We ran HSE06 on Ta2NbC2Si [I4mm] and found that its bulk modulus K is 219 GPa.
We ran rVV10 on NbAs2 [C2/m] (+3% biaxial strain in the (100) plane) and found that its calculated energy gap is 0.00 eV. As measured, unstrained NbAs2 (C2/m) has a band gap of 0 eV (a metal, no gap).
We ran PBEsol on RuRh3 [P4/mmm] and found that its N(E) within ~0.2 eV of EF is 1.190 states/eV per atom, its Fermi-surface average of vF is 4.930 10⁵ m/s, its modulus of rigidity (Hill average) is 189.2 GPa, its Young's modulus (Voigt–Reuss–Hill average) is 471.0 GPa, its C11 is 593.5 GPa and its C12 is 121.8 GPa.
When GaScAl2N4 [Cm] is calculated with MACE-MPA-0 (machine-learned potential), the speed of sound (shear waves, polycrystal) is 4.954 km/s and the elastic-constant Debye temperature TD is 772.1 K.
We ran PBEsol on Na2CuAg3Cl6 [C2] (-1.2% biaxial strain in the (100) plane) and found that its longest Na bond length in the first coordination shell is 2.669 Å and its strain along the (100) plane normal is 1.756 %.
We ran MS-PBEl on Sr2Cu [Pnnm] (on the lattice of Sr2Au) and found that its N(E) within ~0.2 eV of EF is 0.682 states/eV per atom.
We ran rev-vdW-DF2 on Sr2CdCl6 [P-31m] (at 1.5 GPa) and found that its cell volume per atom is 27.5 A^3/atom.
When RbNa2As [R-3m] is calculated with SevenNet-0 (machine-learned potential) (remark: doubtful: it relaxed to a cell whose proportions differ from the given one's by over 8%), the cell volume per atom is 33.1 A^3/atom.
When CsRb2Ir3S6 [Cm] is calculated with HSE06, the highest zone-center phonon frequency of the computed cell is 374.0 cm-1 and the CsIrS2–RbIrS2 mixing energy (R3m endmembers as reference) is 3.247 meV per atom.
When Y2Zn4AlGa3 [C222] is calculated with PET-OMat-S (machine-learned potential), the cell volume per atom is 18.5 A^3/atom.
We ran PET-OMat-S (machine-learned potential) on AgCdScSe3 [Cm] and found that its bulk modulus K is 46 GPa.
When IrO2 [P42/mnm] (+3.38% shear strain between [100] and [001]) is calculated with SCAN+rVV10, the calculated energy gap is 0.00 eV. In experiments on unstrained IrO2 (rutile, P42/mnm), the band gap is 0 eV (metallic, no gap).